Simulation summary

Compound, Space group, Case, Theory, net magnetic moment μ [μ_B/atom], experimental value
CoNi3, I4/mmm, on the lattice of PtNi3, optB88-vdW, 0.91, "unstrained CoNi3 (alloy, Fm-3m): saturation moment per atom 0.9625 μB (magnetic induction)"
intermetallic EuIn2, Imma, at the lattice parameters of EuCd2, DFT-r2SCAN, 2.47, -